Simulation summary

Q: What does MACE-MPA-0 (machine-learned potential) give for Nb2Ti2CN in Pm, #6?
A: The V/N is 13.3 Å3/atom.

Q: What does SevenNet-0 (machine-learned potential) give for Cd2SeTe in Pmc21, #26?
A: The V/N is 33.1 Å3/atom.

Task: estimate the PET-OMAD-S (machine-learned potential) result for Ir3Pt in Cmmm, #65 (+0.8% uniaxial strain along [100]).
Answer: V/N 14.3 Å3/atom

Q: What does rev-vdW-DF2 give for CdSiTe2 in P-6m2, #187?
A: The V/N is 31.5 Å3/atom.

Q: What does PET-OMat-S (machine-learned potential) give for Cr3Fe3Sn2 in P-6m2?
A: The V/N is 14.0 Å3/atom.

Task: estimate the DFT-PBEsol result for FePb2TaO6 in Fm-3m (+2% biaxial strain in the (111) plane).
Answer: V/N 13.0 Å3/atom

Q: What does DFT-PBEsol give for Ti3Mn3InP in Amm2, #38?
A: The V/N is 13.5 Å3/atom.

Task: estimate the GFN1-xTB (tight binding) result for Al2InGa3As6 in P31m, #157 (-0.8% biaxial strain in the (0001) plane).
Answer: V/N 23.0 Å3/atom

Q: What does PBE+D3(BJ) give for NaLiH2 in P4/mmm, #123 (+1% biaxial strain in the (001) plane)?
A: The V/N is 10.7 Å3/atom.

Task: estimate the DFT-PBEsol result for CuZn2O3 in R3 (at 5 GPa).
Answer: V/N 11.3 Å3/atom

Task: estimate the DFT-r2SCAN result for TiS in P-6m2, #187.
Answer: V/N 14.9 Å3/atom
Experiment gives TiS (R-3m) a volume of 14.86 Å³/atom (diffraction).

Task: estimate the revPBE+D3(BJ) result for Ga3As2Sb in Imm2, #44 (-3% biaxial strain in the (100) plane).
Answer: V/N 24.0 Å3/atom

Task: estimate the PET-OMat-S (machine-learned potential) result for 24R-SiC in R3m, #160 (+1.5% uniaxial strain along [11-20]).
Answer: V/N 10.6 Å3/atom
Experimentally, unstrained SiC (24-layer polytype, R3m) has a volume of 10.37 Å³/atom (diffraction).

Task: estimate the PET-MAD-S 1.6 (machine-learned potential) result for rock-salt AlP.
Answer: V/N 16.2 Å3/atom

Q: What does EAM (force field) give for Fe3Co3Pt2 in Pmmm, #47?
A: The V/N is 11.9 Å3/atom.

Q: What does DFT-r2SCAN give for HfTa2TiO8 in Pm, #6 (at 8 GPa)?
A: The V/N is 11.4 Å3/atom.